Simulation summary

Within DFT-PBEsol, GeSi2O6 (C222) is found to have a ΔH_f of -2.43 eV atom⁻¹. Within PET-OMat-S (machine-learned potential), ordered Ge0.25Si0.75O2 (C2/m) (-0.5% biaxial strain in the (001) plane) is found to have an energy relative to the unstrained structure of 0.688 meV atom⁻¹ and a mean in-plane stress (negative in compression) of -2.646 GPa. LiNbO2 (P63/mmc) (-0.5% biaxial strain in the (0001) plane) was studied in DFT-PBE, where its cell parameter a equals 2.905 Å, its c-axis lattice parameter equals 10.54 Å, its ρ equals 5.687 g/cc, its average distance from each atom to its closest neighbor equals 2.128 Å, its shortest O–neighbor distance in the first coordination shell equals 2.123 Å and its d_max from O to its first coordination shell equals 2.142 Å. Experiment gives unstrained LiNbO2 (P63/mmc) a = 2.921, c = 10.459 Å (diffraction). Within rev-vdW-DF2, MoWAs2I2 (P-6m2) (on the lattice of WMoP2I2) is found to have a density of states N(E) averaged over approximately E_F ± 0.2 eV of 0.719 states/eV per atom. Within HSEsol, BeZrSi (P6_3/mmc) (-3% biaxial strain in the (11-20) plane, other dimensions held) is found to have a calculated band gap of 0.00 eV. Within DFT-PBEsol, AlGaO3 (R3c) (+1% uniaxial strain along [1-100], other dimensions held) is found to have an average distance from each atom to its closest neighbor of 1.890 Å, a shortest O–neighbor distance in the first coordination shell of 1.878 Å and a d_max from O to its first coordination shell of 2.104 Å. CuNd2O4 (I4/mmm) (+0.75% biaxial strain in the (001) plane) was studied in PBEsol+U, where its calculated band gap equals 0.00 eV. Within DFT-PBE, an ultrathin sheet of SnZrS2Se2 is found to have an average distance from each atom to its closest neighbor of 2.633 Å, a geometric thickness (center to center of the outermost atoms) of 3.303 Å, a cell parameter a of 3.696 Å, a lattice parameter b of 6.614 Å and an average nearest-neighbor distance at the 6-coordinate Zr site of 2.667 Å. Within DFT (LDA), GeBi3SbTe7 (P3m1) (at 1 GPa) is found to have a hole effective mass (harmonic mean over directions) of 0.051 m₀. Sr4La2Mn6O13 (Fmmm) was studied in DFT-r2SCAN, where its calculated lowest unoccupied minus highest occupied band energy on the Brillouin-zone sampling grid (can exceed the band gap, 0 if smaller than 0.1 eV) equals 0.00 eV. AlLiS2 (R3m) (on the lattice of LiGaS2) was studied in optB88-vdW, where its effective mass of electrons equals 0.26 m₀. Within PBE+D3(BJ), TiPBr (P3m1) (-1.5% biaxial strain in the (0001) plane, other dimensions held) (remark: doubtful) is found to have an average ε_∞ of 16.72 and a n_avg (long-wavelength limit, mean over directions) of 4.089. Within DFT-r2SCAN, CrMo3N4 (P-3m1) (+0.8% uniaxial strain along [1-100]) is found to have a cell volume per atom of 9.5 Å3/atom. ZrAl2PbO6 (R32) was studied in DFT-PBE, where its effective mass of electrons equals 1.39 m₀. Within vdW-DF-C09, FeNiB2 (Amm2) is found to have a density of states N(E) averaged over approximately E_F ± 0.2 eV of 0.466 states/eV per atom, a Fermi velocity averaged over the Fermi surface of 2.897 10⁵ m/s, a spin polarization ratio near the Fermi energy of 4.34 % and a highest spin moment of any atom of 0.852 μB. SnCdO2 (P4mm) (at 2 GPa) was studied in PBE+D3(BJ), where its cell volume per atom equals 15.9 Å3/atom. Within DFT-PBEsol, wurtzite SiGe (P63mc) is found to have a total-energy difference E − E_R-3m of 19.34 meV atom⁻¹. In2NAs (P3m1) was studied in revPBE (remark: doubtful), where its Fermi velocity averaged over the Fermi surface equals 3.138 10⁵ m/s. Na6AsPSe8 (P-4) (-0.75% biaxial strain in the (001) plane) was studied in DFT-PBEsol, where its ε_⊥ (normal to the (001) plane) equals 0.607 %. V2La2O9 (C2/m) (at 10 GPa) was studied in DFT-PBEsol, where its d_max from La to its first coordination shell equals 2.603 Å and its change in cell volume equals -6.670 %. WS3 (Imma) (+2% biaxial strain in the (010) plane, other dimensions held) was studied in DFT-PBE, where its density of states N(E) averaged over approximately E_F ± 0.2 eV equals 0.563 states/eV per atom. Within DFT-PBE, ordered Hf0.5Zr0.5O2 (Pmmn) is found to have a cell parameter a of 3.608 Å, a lattice parameter b of 3.608 Å, a c-axis lattice parameter of 10.49 Å, a ρ of 8.113 g/cc, an average distance from each atom to its closest neighbor of 2.076 Å and a shortest Zr–neighbor distance in the first coordination shell of 2.075 Å. FeCoLuO4 (R3m) was studied in PET-OMat-S (machine-learned potential), where its lowest ω_opt(Γ) (< 0 if imaginary) equals 84.22 cm-1. Within DFT-PBEsol, Sn2CuAu (P3m1) (-3.6% biaxial strain in the (0001) plane, other dimensions held) is found to have a calculated band gap of 0.00 eV.